Computed values

lithium lead iodide Li$_{2}$PbI$_{4}$ in P3m1 | optB86b-vdW | theoretical bandgap energy 1.72 eV
Bi$_{3}$AsO$_{6}$ in R-3m | HSE06 hybrid DFT | theoretical bandgap energy 3.23 eV
KLuF4 in P4/mmm | HSE06 hybrid DFT | theoretical bandgap energy 8.42 eV
chromium iron boride Cr$_{4}$FeB$_{3}$ in I4/mcm | r2SCAN meta-GGA | theoretical bandgap energy 0.00 eV
MnCoGeSi in P2$_{1}$ | r2SCAN meta-GGA | theoretical bandgap energy 0.00 eV
lithium dysprosium sulfide LiDyS$_{2}$ in R-3m | HSE06 hybrid DFT (remark: 4f levels left out) | theoretical bandgap energy 2.77 eV
cesium calcium bromide CsCa$_{2}$Br$_{5}$ in I4/mcm | HSE06 hybrid DFT | theoretical bandgap energy 5.41 eV
ThAuAl intermetallic in F-43m | r2SCAN meta-GGA | theoretical bandgap energy 0.18 eV
monazite-type CaSO$_{4}$ | HSE06 hybrid DFT | theoretical bandgap energy 8.21 eV
europium magnesium hydride Eu$_{2}$MgH$_{6}$ in P-3m1 | HSE06 hybrid DFT | theoretical bandgap energy 1.73 eV
magnesium platinum germanide Mg$_{9}$Pt$_{4}$Ge in P6$_{3}$/mmc | r2SCAN meta-GGA | theoretical bandgap energy 0.00 eV
thallium indium sulfide TlInS$_{2}$ in R-3m | HSE06 hybrid DFT | theoretical bandgap energy 1.17 eV [measured: TlInS2 (C2/c): band gap = 2.2 eV (indirect)]
ordered Cs$_{0.5}$Rb$_{0.5}$Br in Fm-3m | an optimally tuned hybrid with spin-orbit coupling | theoretical bandgap energy 7.36 eV
K$_{4}$AuTlSn$_{3}$ intermetallic in Cc | HSE06 hybrid DFT | theoretical bandgap energy 0.73 eV
BaCaSe2 in R-3m | HSE06 hybrid DFT | theoretical bandgap energy 2.70 eV
ordered Sr$_{0.5}$Ca$_{0.5}$O in I4$_{1}$/amd | HSE06 hybrid DFT | theoretical bandgap energy 5.01 eV
Ra$_{2}$MgTeO$_{6}$ in P6$_{3}$mc | HSE06 hybrid DFT | theoretical bandgap energy 4.38 eV
calcium indium telluride Ca$_{4}$In$_{2}$Te$_{5}$ in R-3m | r2SCAN meta-GGA | theoretical bandgap energy 0.23 eV
Ta3Ir13P2 in P4/mmm | r2SCAN meta-GGA | theoretical bandgap energy 0.00 eV
cesium thallium aluminum fluoride Cs$_{2}$TlAlF$_{6}$ in Fm-3m | G0W0 with spin-orbit coupling | theoretical bandgap energy 8.24 eV
GaAsO$_{3}$ in P-31c | DD-r2SCANH with spin-orbit coupling | theoretical bandgap energy 6.09 eV
Sc3Cu2AuSi3 in P-62m | r2SCAN meta-GGA | theoretical bandgap energy 0.00 eV
ytterbium lutetium oxide YbLu$_{2}$O$_{4}$ in Fd-3m | r2SCANh | theoretical bandgap energy 1.30 eV
AgBiP$_{2}$S$_{6}$ in P-1 | HSE06 hybrid DFT | theoretical bandgap energy 1.92 eV [measured: band gap = 1.7 eV (powder, 295 K, diffuse reflectance)]
WNBr3 in P-421m | r2SCAN+rVV10 | theoretical bandgap energy 1.45 eV
PrCoSi3 in I4mm | DFT (PBE) (remark: 4f levels left out) | theoretical bandgap energy 0.00 eV
tolbachite (CuCl$_{2}$) | r2SCAN+rVV10 | theoretical bandgap energy 1.06 eV
nickel tin arsenide NiSnAs in Pmn2$_{1}$ | r2SCAN meta-GGA | theoretical bandgap energy 0.00 eV
TiFe$_{6}$Zn$_{2}$Ga$_{4}$ intermetallic in Immm | r2SCAN meta-GGA | theoretical bandgap energy 0.00 eV
BeCO3 in Cc | HSE06 hybrid DFT | theoretical bandgap energy 7.73 eV
nickel zinc germanide Ni$_{2}$ZnGe in Fm-3m | DFT (PBE) | theoretical bandgap energy 0.00 eV
Ti$_{15}$Ga$_{2}$Sn$_{3}$ intermetallic in Cm | DFT (PBE) | theoretical bandgap energy 0.00 eV